Calculated properties

At the PBEsol level, MgCdZn2Se4 in P-42m shows a mean atomic volume of 24.6 A^3/atom.

At the Stillinger-Weber (force field) level, Cd5HgS4Te2 in P3m1 shows a mean atomic volume of 27.6 A^3/atom.

According to mBEEF, Sn4Se5S3 in Cm has a mean atomic volume of 26.2 A^3/atom.

At the DD-r²SCANH level, BeZn5S4Te2 in Cm shows a calculated direct gap Eg,dir of 2.421 eV.

According to HSE06, NbAl2Mn3 in P4/mmm has an E_f of -0.08 eV per atom.

At the HSE06+D3(BJ) level, stannic chloride in C2/c (at 3 GPa) shows a calculated electronic band gap of 4.44 eV.

At the r2SCAN level, MgCd2Se3 in Cmc21 (-2% biaxial strain in the (001) plane) shows an energy difference ΔE with respect to the unstrained lattice of 5.911 meV/atom and a ⟨σ∥⟩ (tension positive) of -1.720 GPa.

At the HSE06 level, dizirconium silicide in I4/mcm (under biaxial strain of +1.6% in the (001) plane, other dimensions fixed) (remark: without LO-TO splitting) shows an ω_max(Γ) of 323 cm⁻¹.

At the HSE06 level, MgBeGe2P4 in I-4 ((110)-plane biaxial strain: +1%) shows a calculated electronic band gap of 1.85 eV.

At the LDA level, Mg3Zn3GeS8 in C2/m shows a mean atomic volume of 17.2 A^3/atom.

When ZnS (phase not stated) is measured, the electronic permittivity is 5.07 (300 K). When ZnS (wurtzite, P63mc) is measured, the size of the birefringence is 0.004 (single crystal, at 1400 nm). When ZnS (zincblende, F-43m) is measured, the refractive index is 2.25 (at 10600 nm). At the r2SCAN level, 15R-ZnS in R3m shows a lowest zone-center optical phonon frequency (negative if imaginary) of 49.55 cm⁻¹, a mean high-frequency relative permittivity of 5.391, a n_avg (long-wavelength limit, mean over directions) of 2.322 and an extraordinary minus ordinary refractive index of 0.019.

At the HSE06 level, Ta2TiAlN2 in P4/nmm shows a mean atomic volume of 12.3 A^3/atom.

According to optB86b-vdW, Mg3ZnSe4 in R-3m has an average electron effective mass of 0.26 mₑ.

According to PBEsol, MgZn3S2Te2 in C2 (-1.6% uniaxial strain along [100]) (remark: without LO-TO splitting) has an ω_max(Γ) of 351 cm⁻¹.

At the PBEsol level, HfAg in P4/nmm shows a mean atomic volume of 18.7 A^3/atom.

At the PET-OMat-S (machine-learned potential) level, CaZn5Te6 in P-31m shows an E_f of -0.36 eV per atom.

According to PBEsol+DMFT, FePt2Pd in P4/mmm (remark: not the ground state) has a maximum long-time d-shell magnetic moment in the paramagnetic phase of 2.700 μB and a max. instantaneous d moment of 2.900 μB.

Measurements on unstrained NbCr2 (Fd-3m) find a volume of 14.13 Å³/atom (diffraction). At the MACE-MPA-0 (machine-learned potential) level, C15 NbCr2 in Fd-3m (+0.5% biaxial strain in the (001) plane) shows a mean atomic volume of 14.1 A^3/atom.

According to mBJ, YGaO3 in R3c has an average electron effective mass of 0.55 mₑ.

At the HSE06 level, hcp titanium (uniaxial strain ε = +1% along [0001]) shows a mean density of states in a window of roughly ±0.2 eV centred on EF of 0.567 states/eV per atom, a mean carrier speed at the Fermi energy of 4.172 10⁵ m/s, an energy difference ΔE with respect to the unstrained lattice of 1.146 meV/atom and an axial stress under uniaxial loading (tensile positive) of 2.221 GPa.

In experiments on ZnSe0.5Te0.5 (alloy, F-43m), the band gap is 2.3 eV. According to r²SCAN+rVV10, Zn2SeTe in R3m has a calculated electronic band gap of 0.85 eV.

According to LDA, Ga3AlP3Sb in R3m has a mean atomic volume of 21.7 A^3/atom.

According to r²SCAN+rVV10, WPtS3Se in Cm has a lowest zone-center optical phonon frequency (negative if imaginary) of 45.38 cm⁻¹.

At the PBEsol level, Cd2HgZn3S6 in P3m1 (under biaxial strain of +2% in the (10-10) plane, other dimensions fixed) shows a lowest zone-center optical phonon frequency (negative if imaginary) of 25.52 cm⁻¹.